[MACE-MPA-0 (machine-learned potential)] Ta4CN in C2/m: volume per atom = 13.6 Å^3/atom
[PET-OMat-S (machine-learned potential)] Sc3Ni2Cu3 in P-62m: volume per atom = 15.7 Å^3/atom
[MACE-MPA-0 (machine-learned potential)] MgHgGePbP4 in I-4: volume per atom = 25.1 Å^3/atom
[DFT (r2SCAN)] NiAu4Sn10 in R-3m: volume per atom = 24.2 Å^3/atom
[DFT (r2SCAN)] InGaSe2 in P-1: volume per atom = 27.8 Å^3/atom
[DFT (PBEsol)] V3CrRu4 in Im-3m: volume per atom = 13.1 Å^3/atom
[EAM (force field)] FeCoNi2Pt4 in I4/mmm: volume per atom = 12.7 Å^3/atom
[MACE-MPA-0 (machine-learned potential)] Si5C3 in P3m1: volume per atom = 12.3 Å^3/atom
[r2SCAN+D3(BJ)] Sb6S4Te5 in Cm: volume per atom = 29.2 Å^3/atom
[r2SCAN+rVV10] In2AuCoSb2 in R-3m: volume per atom = 22.0 Å^3/atom
[DFT (PBEsol)] WNi2 in Immm: volume per atom = 12.0 Å^3/atom
[hybrid DFT (HSE06)] Hf3Ni4Ge2Si2 in Immm: volume per atom = 14.3 Å^3/atom
[MACE-MPA-0+D3(BJ) (machine-learned potential)] In3GaAlSb5 in Imm2: volume per atom = 32.2 Å^3/atom
[PET-OMAD-S (machine-learned potential)] Cs2KRbTe4Se2 in Cm (remark: doubtful: it relaxed to a cell whose proportions differ from the given one's by over 8%): volume per atom = 38.2 Å^3/atom
[MACE-MPA-0 (machine-learned potential)] NiPd3Au3In2 in Cm: volume per atom = 16.8 Å^3/atom
[GFN1-xTB (tight binding)] InAl3As2P2 in Pmm2: volume per atom = 22.6 Å^3/atom
[DFT (r2SCAN)] Sr4SnS5 in I4/m: volume per atom = 27.1 Å^3/atom
[DFT (PBEsol)] ZnCd4S4Se in P1: volume per atom = 24.0 Å^3/atom
[DFT (PBEsol)] Ca2Bi2O4IBr in Pm: volume per atom = 20.3 Å^3/atom
[DFT (PBEsol)] Cu8Au in Immm: volume per atom = 12.0 Å^3/atom
[MS-B86bl] BaSnO3 in R-3c: volume per atom = 14.5 Å^3/atom [measured: BaSnO3 (Pm-3m): volume 13.87 Å³/atom (diffraction)]
[DFT (r2SCAN)] CsUTiTe5 in Pmma: volume per atom = 35.1 Å^3/atom
[HSE06+D3] Hf3Zr2S8Te2 in Cm: volume per atom = 25.1 Å^3/atom
[DFT (PBEsol)] Co2WSi2 in Fmmm: volume per atom = 12.1 Å^3/atom